Task: estimate the PBEsol result for hexagonal tungsten trioxide (No. 191).
Answer: lattice parameter a 7.407 Å, lattice parameter c 3.808 Å, density ρ 6.382 g/cm³, average distance from each atom to its closest neighbor 1.906 Å and d_min(W–any atom) 1.904 Å
Experiment gives WO3 (P6/mmm) a = 7.298, c = 3.899 Å (powder, diffraction). Experiment gives WO3 (P21/c) a density of 7.16 g/cm³ (crystalline, approximate).

Task: estimate the r2SCAN result for NbMoPt2 (Pm) (+2% biaxial strain in the (001) plane).
Answer: lattice parameter a 5.753 Å, cell length b 4.646 Å, lattice parameter c 5.594 Å, density ρ 14.93 g/cm³, average distance from each atom to its closest neighbor 2.751 Å and shortest Nb–neighbor distance in the first coordination shell 2.688 Å

Task: estimate the PBEsol result for AlGaSb2 (No. 156).
Answer: lattice parameter a 4.324 Å, lattice parameter c 7.126 Å, density ρ 4.896 g/cm³ and average distance from each atom to its closest neighbor 2.653 Å

Q: What does PBE give for Mn3CdTe4 (No. 164) (at 3 GPa)?
A: The lattice parameter a is 4.085 Å, the lattice parameter c is 13.05 Å, the density ρ is 6.936 g/cm³, the average distance from each atom to its closest neighbor is 2.847 Å, the shortest Te–neighbor distance in the first coordination shell is 2.819 Å and the maximum first-shell bond length around tellurium is 2.995 Å.

Q: What does PBE give for CrBaO2 (No. 123) (-1% biaxial strain in the (001) plane)?
A: The lattice parameter a is 3.952 Å, the lattice parameter c is 3.958 Å, the density ρ is 5.947 g/cm³, the average distance from each atom to its closest neighbor is 2.181 Å, the shortest Ba–neighbor distance in the first coordination shell is 2.796 Å and the maximum first-shell bond length around barium is 2.796 Å.

Task: estimate the PBEsol result for SnGeSi6 (No. 6) (+1.5% uniaxial strain along [010]).
Answer: lattice parameter a 6.814 Å, cell length b 4.019 Å, lattice parameter c 6.827 Å, density ρ 3.384 g/cm³, average distance from each atom to its closest neighbor 2.384 Å and shortest Ge–neighbor distance in the first coordination shell 2.409 Å

Q: What does PBEsol give for PbBa2GeF12 (No. 12) (-1.5% uniaxial strain along [010])?
A: The lattice parameter a is 6.539 Å, the cell length b is 7.349 Å, the lattice parameter c is 10.05 Å, the density ρ is 5.506 g/cm³, the average distance from each atom to its closest neighbor is 2.045 Å and the shortest Ge–neighbor distance in the first coordination shell is 1.812 Å.

Q: What does PBEsol give for Zr2LaKSe6 (No. 123) (at 1.5 GPa)?
A: The lattice parameter a is 5.126 Å, the lattice parameter c is 10.25 Å, the density ρ is 5.143 g/cm³, the average distance from each atom to its closest neighbor is 2.760 Å, the shortest K–neighbor distance in the first coordination shell is 3.624 Å and the maximum first-shell bond length around potassium is 3.906 Å.

Q: What does PBE give for In5PAs2Sb2 (No. 160) (at 0.5 GPa)?
A: The lattice parameter a is 4.450 Å, the lattice parameter c is 54.63 Å, the density ρ is 5.310 g/cm³, the average distance from each atom to its closest neighbor is 2.692 Å, the shortest In–neighbor distance in the first coordination shell is 2.570 Å and the maximum first-shell bond length around indium is 2.857 Å.

Q: What does r2SCAN give for magnesium titanate (No. 99) (at 10 GPa)?
A: The lattice parameter a is 3.660 Å, the lattice parameter c is 4.156 Å, the density ρ is 3.585 g/cm³, the average distance from each atom to its closest neighbor is 1.865 Å, the shortest Mg–neighbor distance in the first coordination shell is 2.050 Å and the maximum first-shell bond length around magnesium is 2.050 Å.
Measurements on MgTiO3 (hexagonal, R-3) at ambient pressure find a density of 3.85 g/cm³ (298 K).

Task: estimate the rVV10 result for MoTiTe4 (No. 187).
Answer: lattice parameter a 3.699 Å, lattice parameter c 13.96 Å, density ρ 6.567 g/cm³, average distance from each atom to its closest neighbor 2.795 Å, shortest Te–neighbor distance in the first coordination shell 2.788 Å and maximum first-shell bond length around tellurium 2.802 Å

Q: What does PBE+U give for Pt7Gd3B2 (No. 166)?
A: The lattice parameter a is 5.516 Å and the lattice parameter c is 23.11 Å.

Q: What does PBE+U give for Ag2Cr3Se6O18 (No. 2)?
A: The lattice parameter a is 5.013 Å, the cell length b is 9.164 Å and the lattice parameter c is 10.86 Å.

Q: What does PBE give for NbTaLiNaO6 (No. 146) (-0.5% uniaxial strain along [1-100])?
A: The lattice parameter a is 5.370 Å, the lattice parameter c is 13.95 Å, the density ρ is 5.697 g/cm³, the average distance from each atom to its closest neighbor is 1.979 Å, the shortest O–neighbor distance in the first coordination shell is 1.897 Å and the maximum first-shell bond length around oxygen is 2.319 Å.

Task: estimate the PBEsol result for tantalum pentoxide (No. 59) (+1.5% uniaxial strain along [010]).
Answer: lattice parameter a 3.813 Å, cell length b 13.21 Å, lattice parameter c 3.865 Å, density ρ 7.537 g/cm³, average distance from each atom to its closest neighbor 1.939 Å and shortest Ta–neighbor distance in the first coordination shell 1.914 Å
In the lab, unstrained Ta2O5 (α, tetragonal) shows a density of 8.53 g/cm³ (X-ray).

Task: estimate the PBE+U result for Mn2EuCSi (No. 63).
Answer: lattice parameter a 3.917 Å, cell length b 10.66 Å and lattice parameter c 7.034 Å

Q: What does PBEsol give for NbSiC2 (No. 156) (-1% uniaxial strain along [11-20])?
A: The lattice parameter a is 3.202 Å, the lattice parameter c is 21.79 Å, the density ρ is 5.011 g/cm³, the average distance from each atom to its closest neighbor is 1.961 Å, the shortest C–neighbor distance in the first coordination shell is 1.892 Å and the maximum first-shell bond length around carbon is 2.163 Å.

Q: What does PBEsol give for Al2Nb3TiC2 (No. 156)?
A: The lattice parameter a is 3.069 Å, the lattice parameter c is 13.85 Å, the density ρ is 5.948 g/cm³, the average distance from each atom to its closest neighbor is 2.322 Å, the shortest Nb–neighbor distance in the first coordination shell is 2.158 Å and the maximum first-shell bond length around niobium is 2.176 Å.

Q: What does PBE give for InPdLaO4 (No. 107) (at 4 GPa)?
A: The lattice parameter a is 3.969 Å, the lattice parameter c is 11.94 Å, the density ρ is 7.486 g/cm³, the average distance from each atom to its closest neighbor is 2.155 Å, the shortest In–neighbor distance in the first coordination shell is 2.228 Å and the maximum first-shell bond length around indium is 2.228 Å.

Q: What does PBEsol give for CuInO (No. 13) (+1.5% uniaxial strain along [100])?
A: The lattice parameter a is 4.802 Å, the cell length b is 6.642 Å, the lattice parameter c is 6.557 Å, the density ρ is 6.356 g/cm³, the average distance from each atom to its closest neighbor is 1.977 Å and the shortest Cu–neighbor distance in the first coordination shell is 1.805 Å.

Task: estimate the PBEsol result for PtCoFe2B4 (No. 6).
Answer: lattice parameter a 3.995 Å, cell length b 3.103 Å, lattice parameter c 5.400 Å, density ρ 10.15 g/cm³, average distance from each atom to its closest neighbor 1.967 Å and β (conventional cell) 92.24 deg

Q: What does r2SCAN give for ZnBe2F6 (No. 21)?
A: The lattice parameter a is 5.000 Å, the cell length b is 9.361 Å, the lattice parameter c is 5.711 Å, the density ρ is 2.452 g/cm³, the average distance from each atom to its closest neighbor is 1.584 Å and the shortest Be–neighbor distance in the first coordination shell is 1.543 Å.

Task: estimate the PBEsol result for SiGe3C4 (P-43m).
Answer: lattice parameter a 4.512 Å, density ρ 5.316 g/cm³, average distance from each atom to its closest neighbor 1.928 Å, shortest C–neighbor distance in the first coordination shell 1.901 Å and maximum first-shell bond length around carbon 1.972 Å

Q: What does PBEsol give for Mo5W2 (No. 12) (-1.5% uniaxial strain along [001])?
A: The lattice parameter a is 9.465 Å, the cell length b is 4.455 Å, the lattice parameter c is 5.126 Å, the density ρ is 13.08 g/cm³, the average distance from each atom to its closest neighbor is 2.685 Å and the shortest Mo–neighbor distance in the first coordination shell is 2.683 Å.